Calculated properties

Compound	Space group	System	Theory	Remark	Result	lab value
TiTaRu2	P4/mmm	-	PET-MAD-S 1.6 (machine-learned potential)	-	shear modulus (Hill average) 76.99 GPa; Young's modulus (Hill average) 199.3 GPa; elastic constant C11 252.2 GPa; elastic constant C12 110.3 GPa; elastic constant C13 121.0 GPa; elastic constant C33 242.1 GPa	-
HfTiW4	F-43m	Nb substituting for W, 25% Nb	r2SCAN	-	density of states within about 0.4 eV of the Fermi level 0.602 states/eV per atom	-
(10-10)-oriented MgPb surface	R-3m	t_film = 9.3 Å	PET-MAD-S 1.6 (machine-learned potential)	-	surface energy 0.50 J/m²	-
C15 HfZn2	Fd-3m	neutral Hf vacancy, 24-atom cell, Zn-rich	rev-vdW-DF2	doubtful: it includes the strain energy of another functional's geometry	formation energy 0.95 eV	-
BiSb3O4Br4	-	Sn substituting for Sb (site 2 of 2) in a sheet, 1 in 6	r2SCAN	doubtful	electron affinity 5.68 eV	-
BiSb3Te6	Cm	-	LDA	-	calculated band gap 0.00 eV	BiSb3Te6 (alloy, R-3m): band gap = 0.17 eV (FTIR absorption edge)
Sn3Sb2As	Immm	-	LDA	-	density of states within about 0.4 eV of the Fermi level 0.431 states/eV per atom; highest zone-centre vibration of the computed cell 134.1 cm⁻¹; energy of mixing from SnAs and SnSb in the Fm-3m structure 16.80 meV/atom	-
K4BePAs	R3m	-	HSE06	-	calculated smallest direct gap 1.676 eV	-
ordered InGa0.5Al0.5O3	P-6m2	neutral O self-interstitial, vs. pure elements, 30 atoms/cell	PBE+D4	doubtful: it includes the strain energy of another functional's geometry	formation energy 1.87 eV	-
(110)-oriented zinc-blende GaAs surface	F-43m	t_film = 8.0 Å	HSE06	-	electron affinity 3.69 eV	electron affinity = 4.07 eV (single crystal, (110) face, photoelectric threshold minus gap)
(001)-oriented ζ-Fe2N surface	-	t_film = 4.7 Å	PBE	-	work function 3.94 eV	-
CoHf	-	(110) film, about 9 Å thick	PBEsol	-	work function 3.98 eV	-
Ti2ZrSSe5	P3m1	neutral Se self-interstitial, 36-atom supercell	PBE	doubtful	density of states within about 0.4 eV of the Fermi level 0.353 states/eV per atom	-
Rb4Au7Sn2	R-3m	Cs substituting for Rb (17-fold site), 1 in 8	PBE	-	lattice constant a 6.972 Å; lattice constant c 29.55 Å; mean distance from the doped site to its 17 nearest neighbours 3.955 Å; change in volume per atom 0.480 %	-
ordered In0.5Ga0.5P0.5Sb0.25As0.25	Pm	-	r2SCAN	-	volume 25.6 Å³ per atom	-
(0001)-oriented ScCd3 surface	P63/mmc	t_film = 7.4 Å	PBEsol	-	calculated band gap 0.00 eV	-